[PBE] chromium antimony trisulfide (Pnma, no. 62): site magnetic moment (max.) = 2.53 μB, saturation magnetization = 0.00 T, energy gain of the FM state over the most stable alternative spin configuration = -3 meV per magnetic atom [lab value: ordered moment 2.37 μB (for Cr, neutron powder diffraction)]
[HSE06] KCoF4 (R3m, no. 160): site magnetic moment (max.) = 3.19 μB, saturation magnetization = 0.00 T, energy gain of the FM state over the most stable alternative spin configuration = -45 meV per magnetic atom
[r2SCAN+U] CrVF5 (C2/c): site magnetic moment (max.) = 3.06 μB, saturation magnetization = 0.00 T, energy gain of the FM state over the most stable alternative spin configuration = -1 meV per magnetic atom [lab value: saturation moment per atom 0.123 μB]
[r²SCAN] LiV3O4 (I4/mmm): site magnetic moment (max.) = 1.87 μB, saturation magnetization = 0.00 T
[r2SCAN+U] AgMn2F6 (R3, no. 146): site magnetic moment (max.) = 4.26 μB, saturation magnetization = 0.00 T, energy gain of the FM state over the most stable alternative spin configuration = -3 meV per magnetic atom
[r2SCAN+U+rVV10] Rb2NbVCl6 (P-3m1, no. 164): site magnetic moment (max.) = 2.34 μB, saturation magnetization = 0.00 T
[r²SCAN] UNi3B2 (P6/mmm, no. 191) (remark: the magnetic order is undecided): site magnetic moment (max.) = 2.14 μB, saturation magnetization = 0.53 T, absolute spin polarisation at the Fermi level = 25 %, energy gain of the FM state over the most stable alternative spin configuration = 21 meV per magnetic atom
[r²SCAN] Th2MnAl4 (Cmcm, no. 63): site magnetic moment (max.) = 3.63 μB, energy gain of the FM state over the most stable alternative spin configuration = -5 meV per magnetic atom
[r²SCAN] La2Co6Ni11C3 (R-3m, no. 166): site magnetic moment (max.) = 1.64 μB, saturation magnetization = 0.61 T, absolute spin polarisation at the Fermi level = 36 %, energy gain of the FM state over the most stable alternative spin configuration = 10.2 meV per magnetic atom
[r²SCAN] NaCuMnS2 (P21/m): site magnetic moment (max.) = 3.96 μB, saturation magnetization = 0.00 T, energy gain of the FM state over the most stable alternative spin configuration = -225 meV per magnetic atom
[r²SCAN] LaCoAsO (P4/nmm, no. 129) (remark: the magnetic order is undecided): site magnetic moment (max.) = 0.68 μB, saturation magnetization = 0.11 T, absolute spin polarisation at the Fermi level = 35 %, energy gain of the FM state over the most stable alternative spin configuration = 0.0 meV per magnetic atom [lab value: saturation moment per atom 0.07 μB (tetragonal ZrCuSiAs-type layered oxypnictide, powder, magnetization)]
[r²SCAN] distorted infinite-layer CaFeO2: site magnetic moment (max.) = 3.23 μB, saturation magnetization = 0.00 T, energy gain of the FM state over the most stable alternative spin configuration = -102 meV per magnetic atom
[r²SCAN] Cu2MnFeS4 (I-42m, no. 121): site magnetic moment (max.) = 4.03 μB, saturation magnetization = 0.07 T, absolute spin polarisation at the Fermi level = 37 %, energy gain of the FM state over the most stable alternative spin configuration = -147.7 meV per magnetic atom
[r2SCAN+U+rVV10] LiFe2OCl5 (Cm, no. 8): site magnetic moment (max.) = 3.59 μB, saturation magnetization = 0.00 T, energy gain of the FM state over the most stable alternative spin configuration = -193.2 meV per magnetic atom
[r²SCAN] rhombohedral Laves phase Gd2Rh3Ga: site magnetic moment (max.) = 7.07 μB, saturation magnetization = 1.54 T, absolute spin polarisation at the Fermi level = 10 %, energy gain of the FM state over the most stable alternative spin configuration = 5 meV per magnetic atom [lab value: ordered moment 7 μB (polycrystal, for Gd, 3 K, VSM saturation magnetisation at 80 kOe)]
[r²SCAN] Na2Fe2F13 (P-1): site magnetic moment (max.) = 2.28 μB, saturation magnetization = 0.00 T, energy gain of the FM state over the most stable alternative spin configuration = -1 meV per magnetic atom